First-principles data

formula  space group  case  functional  remark  result  experiment
rock salt sodium bromide  Fm-3m  biaxially strained by -3.6% in the (001) plane  CHGNet 0.3.0 (machine-learned potential)  -  strain energy E_s 8.648 meV per atom; ⟨σ_∥⟩ (tension positive) -1.322 GPa  -
AlMo  Cmmm  [100] axis strained uniaxially by +1.5%  PBEsol  doubtful  average Fermi velocity 6.085 10⁵ m/s; strain energy E_s 2.083 meV per atom  -
TiCoAl2  Pmn21  -  PBEsol  -  near-Fermi-level density of states (DOS, window half-width ≈ 0.2 eV) 0.586 states/eV per atom  -
tin carbide  R-3m  -  rSCAN  -  near-Fermi-level density of states (DOS, window half-width ≈ 0.2 eV) 0.113 states/eV per atom  -
PdNi4  R-3m  spins ferromagnetic  PBEsol  -  near-Fermi-level density of states (DOS, window half-width ≈ 0.2 eV) 1.631 states/eV per atom; spin polarisation near the Fermi level -77.71 %; maximum spin magnetic moment on a single atom 0.736 μB  -
Mo2S3Se  P3m1  [1-100] axis strained uniaxially by +3%  MACE-MPA-0+D3(BJ) (machine-learned potential)  -  volume 19 Å³/atom  -
Mo2S3Te  P3m1  -  r²SCAN  -  calculated minimum direct band gap 0.777 eV  -
potassium  R-3m  -  SevenNet-l3i5 (machine-learned potential)  -  volume 75 Å³/atom  K (Im-3m): volume = 75.62 Å³/atom (diffraction)
HfSnS3Se  Cm  +2% biaxial strain in the (001) plane, other dimensions held  rev-vdW-DF2  -  strain energy E_s 5.873 meV per atom; ⟨σ_∥⟩ (tension positive) 1.876 GPa  -
Sn3HfO8  Pm  [100] axis strained uniaxially by +0.8%  PBE  -  volume 19 Å³/atom  -
Al6Mg4O12S  I-43m  -  PBE  -  K_0 101 GPa  -
Ag2CuSn  P3m1  -  SevenNet-0 (machine-learned potential)  -  K_0 81 GPa  -
FePd3  Pm-3m  at the lattice parameters of Co3Fe  PBE  -  elastic constant C12 523.0 GPa; elastic constant C44 262.5 GPa; maximum spin magnetic moment on a single atom 2.871 μB; isotropic Poisson ratio (VRH) 0.368; longitudinal sound velocity v_l (polycrystalline) 7.602 km s⁻¹; S-wave velocity of the polycrystalline material 3.470 km s⁻¹  unstrained FePd3 (Cu3Au type, Pm-3m): ordered moment = 2.73 μB (for Fe, 300 K, neutron diffraction and magnetization)
TiZrHf2S2Se6  Cm  biaxially strained by -1.5% in the (100) plane  LDA  -  near-Fermi-level density of states (DOS, window half-width ≈ 0.4 eV) 0.192 states/eV per atom  -
Ni2Pd3PtFe2  Amm2  [010] axis strained uniaxially by +2.4%  PBEsol  -  magnetic moment per atom 1.1 μ_B/atom  -
CrB-type ZrCu  -  biaxially strained by -3% in the (100) plane  r²SCAN  -  lattice parameter a 3.382 Å; b 10.15 Å; lattice constant c 3.990 Å; mass density 7.508 g/cm^3; mean nearest-neighbour (NN) spacing 2.604 Å; d_min(Cu–first shell) 2.478 Å  unstrained ZrCu (amorphous): density = 7.3 g/cm³ (metallic glass)
Nb3CP2  P-3m1  -  PBEsol  -  near-Fermi-level density of states (DOS, window half-width ≈ 0.4 eV) 0.671 states/eV per atom  -
B3N2P  C2/m  -  LDA  -  volume 10 Å³/atom  -
SnZn2SiO6  R3  biaxially strained by +1.6% in the (0001) plane  PBEsol  -  m_e* 0.24 m_0  -
BaPbTi2O6  Pmm2  +1.6% biaxial strain in the (010) plane  PBE  doubtful: it relaxed to a cell whose proportions differ from the given one's by over 8%  volume 14 Å³/atom  -
CdBaF4  R-3m  -  PET-MAD-S 1.6 (machine-learned potential)  -  elastic constant C44 30.01 GPa; isotropic Poisson ratio (VRH) 0.420; longitudinal sound velocity v_l (polycrystalline) 4.103 km s⁻¹; S-wave velocity of the polycrystalline material 1.522 km s⁻¹; elastic Debye temperature θ_D 203.2 K  -
W2VSiGe5  Cm  -  PBEsol  -  ΔE_f -0.2 eV/atom  -
ZnCd7Te8  P3m1  -  PBEsol  -  ΔE_f -0.4 eV/atom  -
W3TaSe8  Imm2  -  r2SCAN+rVV10  -  volume 21 Å³/atom  -